DFT (PBEsol) run on Cu₂Pt₂Co [P3̄m1], -1.2% uniaxial strain along [0001] finished: net magnetization = 0.43 μB per atom
HSEsol run on C₁₂H₈N₂O₄ [P1̄] finished: calculated Eg^dir = 3.567 eV
DFT (r2SCAN) run on CrGeAl₂ [I4/mmm], at 15 GPa finished: density of electronic states g(E) within roughly 0.4 eV on either side of the Fermi level = 0.397 states/eV per atom, highest spin moment of any atom = 2.265 μB
DFT-LDA run on NbGaPb₂O₆ [Fm3̄m] finished: directionally averaged hole effective mass (harmonic mean) = 0.456 mₑ
DFT (PBEsol) run on NbLa₃O₇ [Cmcm], +1.2% shear strain between [001] and [100] (remark: doubtful: the differences between the cells may be largely numerical noise or rounding) finished: calculated electronic band gap = 2.87 eV; vs measured: unstrained NbLa3O7 (phase not stated): band gap 3.9 eV (powder)
PBE0 run on In₂CdCu₂Se₅ [Cm], -0.8% biaxial strain in the (001) plane finished: calculated Eg^dir = 1.234 eV
LDA (VWN) run on Ba2NbIrO6 [Fm-3m] finished: calculated electronic band gap = 1.27 eV
PET-OMat-S (machine-learned potential) run on Al₅Ni₂Ru₃ [P2/m] (remark: without LO-TO splitting) finished: top zone-centre optical mode = 419 cm⁻¹
DFT (PBEsol) run on Al₃Fe₄Ge [P4/mmm] finished: elastic modulus C13 = 141.7 GPa, elastic modulus C33 = 306.6 GPa, elastic modulus C44 = 141.7 GPa, highest spin moment of any atom = 0.700 μB, Hill-averaged Poisson ratio = 0.258, longitudinal sound velocity vl (polycrystalline) = 7.175 km/s
rVV10 run on C₃H₁₂AlN [R3m], +1.2% biaxial strain in the (11-20) plane finished: total energy per atom referenced to zero strain = -0.050 meV per atom, mean biaxial stress (tension positive) = 0.128 GPa
LAK run on monoclinic ZrO₂ [P2₁/c], +4.5% shear strain between [010] and [100] (remark: doubtful) finished: directionally averaged hole effective mass (harmonic mean) = 2.615 mₑ
DFT (PBEsol) run on Ag₄FeSc₅ [P4/mmm] finished: calculated electronic band gap = 0.00 eV
MACE-MPA-0 (machine-learned potential) run on La6BiSbS6 [Cm] (remark: without LO-TO splitting) finished: top zone-centre optical mode = 263 cm⁻¹
MACE-MPA-0 (machine-learned potential) run on MgGe₂O₅ [Cmcm] finished: lowest zone-centre optic mode frequency (negative when imaginary) = 115.7 cm⁻¹
HSE06+D3 run on TiHf₂S₄Se₂ [Cm], +1% biaxial strain in the (001) plane finished: calculated Eg^dir = 1.215 eV, total energy per atom referenced to zero strain = 1.955 meV per atom, mean biaxial stress (tension positive) = 1.560 GPa
DFT (PBEsol) run on Ca₃GeO₅ [P4̄3m] finished: bulk elastic modulus = 103 GPa
r²SCAN+D3(BJ) run on C₁₀H₄Cl₅NO₂S [P1̄], -2% uniaxial strain along [001] finished: lattice parameter along the a axis = 6.703 Å, b = 10.63 Å, lattice parameter c = 10.49 Å, density ρ = 1.830 g cm⁻³, mean distance to the closest neighbouring atom = 1.343 Å, shortest S–neighbor distance in the first coordination shell = 1.733 Å; vs measured: C10H4Cl5NO2S (P-1): a = 6.65, b = 10.787, c = 10.857 Å (single crystal, 293.5 K, single-crystal X-ray diffraction, on the paper's own axes)
N12 run on NpCl₃ [P6₃/m] finished: net magnetization = 1.00 μB per atom
EV93 run on SnB₂O₃F₂ [P31m] finished: relative permittivity εr (electronic contribution, averaged over directions) = 3.223, static refractive index n(0) averaged over directions = 1.795, birefringence Δn (ne − no) = -0.037
hybrid DFT (HSE06) run on GaIn₅As₂Sb₄ [Pm], +1% uniaxial strain along [010], other dimensions held (remark: doubtful) finished: density of electronic states g(E) within roughly 0.4 eV on either side of the Fermi level = 0.409 states/eV per atom
hybrid DFT (HSE06) run on Rh₂Cu₂WTi [Imm2] (remark: doubtful: it includes the strain energy of another functional's geometry) finished: E_f = 0.03 eV per atom
PET-OMat-S (machine-learned potential) run on AlInPAs [Pmm2], +1.5% uniaxial strain along [001] finished: total energy per atom referenced to zero strain = 1.031 meV per atom, uniaxial stress (tension positive) = 0.919 GPa
DFT (r2SCAN) run on Cs₂GeClBr₃ [Immm], -3% biaxial strain in the (001) plane, other dimensions held finished: conduction-band effective mass = 0.15 mₑ
DFT-LDA run on rock-salt LaS [Fm-3m] finished: cell volume per atom = 24.0 Å³ per atom; vs measured: volume 25.08 Å³/atom (diffraction)
rev-vdW-DF2 run on GeSbTe₃ [R3̄] finished: lattice parameter along the a axis = 7.316 Å, lattice parameter c = 20.97 Å, density ρ = 5.916 g cm⁻³, mean distance to the closest neighbouring atom = 2.690 Å
DFT-LDA run on Ga₅IrLa [P4/mmm] finished: density of electronic states g(E) within roughly 0.2 eV on either side of the Fermi level = 0.317 states/eV per atom
DFT (PBEsol) run on In₃Co₄Y₂ [P3̄m1] finished: net magnetization = 0.34 μB per atom
TASK run on Sb₆SeS₅ [P1] finished: density of electronic states g(E) within roughly 0.4 eV on either side of the Fermi level = 0.054 states/eV per atom
DFT (PBEsol) run on Rn [Fm3̄m] finished: conduction-band effective mass = 0.37 mₑ
DFT (r2SCAN) run on NiAuIn [Imma], +0.8% uniaxial strain along [010] finished: cell volume per atom = 18.4 Å³ per atom
M06-SX run on GeTe₅ [Cmcm] finished: calculated electronic band gap = 0.00 eV
AM05 run on C15 ZrFe2 [Fd-3m], -1.5% biaxial strain in the (001) plane, other dimensions held finished: calculated electronic band gap = 0.00 eV